{"compound": "zinc-blende AlP", "system": "+2.4% (001) biaxial strain", "method": "PET-MAD-S 1.6 (machine-learned potential)", "energy relative to the unstrained structure [meV/atom]": 8.780, "⟨σ∥⟩ (tension positive) [GPa]": 2.778}
{"compound": "rhombohedral indium gallium nitride (InGaN₂)", "space_group": "R-3m", "method": "PET-OMAD-S (machine-learned potential)", "remark": "without LO-TO splitting", "top zone-centre optical mode [cm^-1]": 532}
{"compound": "rock-salt LaS", "space_group": "Fm-3m", "system": "at 1 gigapascals", "method": "r²SCAN", "mean atomic volume [Å^3/atom]": 25.2, "experiment": "LaS (Fm-3m) at ambient pressure: volume = 24.24 Å³/atom (diffraction)"}
{"compound": "cubic InP", "space_group": "F-43m", "method": "MACE-MPA-0+D3(BJ) (machine-learned potential)", "mean atomic volume [Å^3/atom]": 26.0, "experiment": "volume = 25.27 Å³/atom (diffraction)"}
{"compound": "hexagonal NiS", "system": "-0.8% uniaxial strain parallel to [1-100]", "method": "r²SCAN", "density of states within about 0.2 eV of the Fermi energy [states/eV per atom]": 0.641, "Drude plasma energy ħω_p averaged over directions [eV]": 4.489, "product of resistivity and electron mean free path, averaged over directions [10⁻¹⁶ Ω m²]": 10.98, "energy relative to the unstrained structure [meV/atom]": 0.164, "applied uniaxial stress (σ > 0 for tension) [GPa]": -0.555}
{"compound": "RuPtAgAl", "space_group": "F-43m", "method": "r²SCAN", "ρ(300 K) [μΩ·cm]": 20.9}
{"compound": "AuLi", "space_group": "P63/mmc", "method": "RPBE", "density of states within about 0.2 eV of the Fermi energy [states/eV per atom]": 0.251}
{"compound": "α-GeTe", "space_group": "R3m", "system": "-3% uniaxial strain parallel to [1-100]", "method": "r²SCAN", "mean atomic volume [Å^3/atom]": 27.7, "experiment": "unstrained GeTe (Fm-3m): volume = 27.16 Å³/atom (diffraction)"}
{"compound": "trigonal yttrium gallium nitride (YGaN₂)", "space_group": "P3m1", "system": "-3% (0001) biaxial strain", "method": "PBEsol", "computed band gap [eV]": 1.06}
{"compound": "TiWAlC", "space_group": "P-6m2", "method": "r²SCAN", "heat of formation [eV per atom]": -0.51}
{"compound": "tetragonal Si₃C", "space_group": "P-4m2", "method": "LDA", "density of states within about 0.4 eV of the Fermi energy [states/eV per atom]": 0.141}
{"compound": "rock-salt SrS", "system": "+3% (111) biaxial strain", "method": "PBEsol", "computed band gap [eV]": 2.23, "experiment": "unstrained SrS (rock salt, Fm-3m): band gap = 4.3 eV (indirect)"}
{"compound": "NaInSe2", "space_group": "R-3m", "method": "PBE", "mh* (harmonic average over directions) [m₀]": 0.617}
{"compound": "rock-salt ZrC", "system": "at 8 gigapascals", "method": "PBE", "mean atomic volume [Å^3/atom]": 12.6, "experiment": "ZrC (Fm-3m) at ambient pressure: volume = 12.98 Å³/atom (298 K, diffraction)"}
{"compound": "rock-salt NaBr", "space_group": "Fm-3m", "system": "at 6 GPa", "method": "PET-OMAD-S (machine-learned potential)", "polycrystalline longitudinal sound velocity [km s⁻¹]": 4.427, "transverse acoustic velocity vT in polycrystalline form [km s⁻¹]": 2.244, "Debye temperature ΘD from the average sound velocity [K]": 268.3, "experiment": "NaBr (Fm-3m) at ambient pressure: longitudinal speed of sound = 3.33 km/s (298 K); NaBr (NaCl structure, Fm-3m) at ambient pressure: transverse speed of sound = 1.912 km/s (polycrystal, derived from elastic constants and density, VRH average); NaBr (cubic, Fm-3m) at ambient pressure: Debye temperature = 225 K (single crystal)"}
{"compound": "cubic Ru-Ti-Al compound Ru₄Ti₃Al", "space_group": "Im-3m", "method": "r²SCAN", "density of states within about 0.4 eV of the Fermi energy [states/eV per atom]": 0.343, "formation energy referenced to the Pm-3m phases of RuAl and RuTi [meV/atom]": -53.61}